Simulation summary

## Zr3S4 (Cmmm), +3% biaxial strain in the (100) plane, other dimensions held
DFT (PBE) results
density of states N(E) averaged over approximately EF ± 0.2 eV: 0.528 states/eV per atom
⟨σ∥⟩ (tension positive): 5.897 GPa

## orthorhombic HgZn3Se2Te2 (Pmm2), -0.5% equibiaxial strain in (001)
r2SCAN meta-GGA results
longest Hg–X distance (X = first-shell neighbor): 2.796 Å
out-of-plane strain ε⊥ for the (001) orientation: 0.599 %

## A15 Cr3Ir
DFT-LDA results
remark: doubtful
V/N: 11.9 Å³/atom
expt.: volume = 12.85 Å³/atom (diffraction)

## rhombohedral BaNi2N2O8 (R-3)
CHGNet 0.3.0 (machine-learned potential) results
remark: without LO-TO splitting
ω_max(Γ): 1219 1/cm

## tetragonal Li4SrSe2F2 (P4/mmm)
HSE06+D3(BJ) results
calculated band-gap energy: 2.46 eV

## Ru4Co (P-3m1)
DFT (PBE) results
V/N: 13.3 Å³/atom

## tetragonal CaTiO3, +2.25% uniaxial deformation along [100]
DFT (PBEsol) results
strain-induced change in total energy: 4.237 meV/atom
uniaxial normal stress (compression negative): 5.438 GPa

## rhombohedral HfMoCN (R3m)
RPBE results
density of states N(E) averaged over approximately EF ± 0.2 eV: 0.397 states/eV per atom
average band velocity magnitude at EF: 5.047 10⁵ m/s

## cubic SnSi3C4 (P-43m), +1.6% uniaxial deformation along [111]
DFT-LDA results
me*: 0.55 m_0

## orthorhombic ZnTiO2Cl2 (Pmm2)
PBEsol0 results
calculated lowest direct bandgap: 4.237 eV

## HfZrS4, 2D sheet, under an in-plane biaxial strain of +1.5%
r2SCAN meta-GGA results
strain-induced change in total energy: 5.110 meV/atom
mean in-plane 2D stress (positive = tensile): 1.437 N/m

## tetragonal SnCSi6 (P-42m)
B3LYP results
remark: doubtful: the k-points may have missed a band edge, or a crossing of bands
calculated lowest direct bandgap: 0.882 eV

## monoclinic MgCdZn2Te4 (Pm), -2.25% equibiaxial strain in (001)
DFT (PBE) results
me*: 0.10 m_0

## AgZn2InSe4 (I-42m)
DFT (PBE) results
V/N: 26.1 Å³/atom

## ZrAsBr, 2D sheet
DFT (PBE) results
remark: without LO-TO splitting
ω_max(Γ): 254 1/cm

## orthorhombic GeSb2SeTe3 (Imm2)
DFT-LDA results
V/N: 29.8 Å³/atom

## Ca3Zn4As4 (Immm)
DFT (PBEsol) results
a-axis length: 3.998 Å
b: 8.202 Å
cell parameter along the c axis: 13.37 Å
mass per unit volume: 5.161 g cm⁻³
mean nearest-neighbour (NN) spacing: 2.654 Å

## CoCl2, 2D sheet, under an in-plane biaxial strain of +2.4%
LDA (VWN)+U results
largest on-site spin moment: 2.654 Bohr magnetons

## C14 Laves phase ThMn2, [0001]–[1-100] shear strain: +3%
DFT (PBEsol) results
density of states N(E) averaged over approximately EF ± 0.4 eV: 1.314 states/eV per atom
spin polarization near the Fermi level: -4.83 %
largest on-site spin moment: 1.705 Bohr magnetons
strain-induced change in total energy: 1.540 meV/atom
shear component of the stress tensor: 0.988 GPa

## L12 LuAl3, -1% equibiaxial strain in (001)
r2SCAN meta-GGA results
remark: doubtful
average band velocity magnitude at EF: 7.983 10⁵ m/s

## chalcopyrite AgInSe2
r2SCAN meta-GGA results
a-axis length: 6.148 Å
cell parameter along the c axis: 11.88 Å
mass per unit volume: 5.630 g cm⁻³
mean nearest-neighbour (NN) spacing: 2.621 Å
min. NN distance for Ag: 2.656 Å
expt.: a = 6.102, c = 11.69 Å (chalcopyrite, 298 K), density = 5.81 g/cm³ (chalcopyrite, X-ray)

## orthorhombic Cd4HgTe5 (Imm2)
PET-OMat-S (machine-learned potential) results
formation energy from the elements: -0.40 eV per atom

## tetragonal Y2O2Te (I4/mmm)
GW (G₀W₀@PBE) results
calculated band-gap energy: 2.08 eV

## rhombohedral Cr2O3 (R-3c), +0.5% equibiaxial strain in (0001)
DFT (PBEsol) results
net spin moment: 0.00 μ_B/atom

## hexagonal CoRhAl6 (P-6m2)
RPBE results
V/N: 15.2 Å³/atom

## monoclinic Sb2S3 (C2/m), -1.5% equibiaxial strain in (001)
r2SCAN+D3(BJ) results
wavenumber of the lowest-lying optical phonon at the Brillouin zone centre (negative if imaginary): 42.93 1/cm
orientationally averaged electronic relative permittivity εr,∞: 9.437
long-wavelength refractive index n∞ averaged over polarisation directions: 3.072
expt.: unstrained Sb2S3 (Pnma): electronic permittivity = 9.5 (along c, 320 K, infrared reflectance); unstrained Sb2S3 (amorphous): refractive index = 3.148 (at 633 nm, ellipsometry)

## zinc-blende ZnS (F-43m)
DFT-LDA results
remark: without LO-TO splitting
ω_max(Γ): 299 1/cm
expt.: highest zone-centre phonon = 277 cm⁻¹ (Raman scattering at room temperature)

## trigonal Pb2CGe (P3m1)
DFT (PBE) results
remark: without LO-TO splitting
ω_max(Γ): 556 1/cm

## monoclinic TiPtNi2Si4 (Pm), lattice fixed to that of ZrPtNi2Si4
DFT (PBE) results
density of states N(E) averaged over approximately EF ± 0.2 eV: 0.420 states/eV per atom

## trigonal Al2AsSb (P3m1)
DFT-LDA results
wavenumber of the lowest-lying optical phonon at the Brillouin zone centre (negative if imaginary): 57.09 1/cm

## alpha-Si3N4, [11-20]–[0001] shear strain: +1.5%
SevenNet-0 (machine-learned potential) results
strain-induced change in total energy: 0.864 meV/atom
shear component of the stress tensor: 1.727 GPa

## In3GaP4 (P-43m)
PET-OMat-S (machine-learned potential) results
bulk modulus B0: 63 GPa